Calculated properties

Task: estimate the HSE06+D3 result for orthorhombic AlCuTeSe (I2_12_12_1, No. 24).
Answer: ΔEf -0.56 eV per atom

Q: What does HSE06+D3 give for rhombohedral CdSrI3 (R-3, No. 148)?
A: The ΔEf is -1.23 eV per atom.

Task: estimate the r²SCAN+rVV10 result for tetragonal Tc3Hf4Li2 (I4/mmm, No. 139).
Answer: ΔEf -0.28 eV per atom

Q: What does PBE give for orthorhombic dibarium silicide (Pnma, No. 62)?
A: The ΔEf is -0.34 eV per atom.
As measured, it has a formation enthalpy of -107 kJ/mol, or -0.371 eV/atom (powder, Knudsen effusion vapour pressures).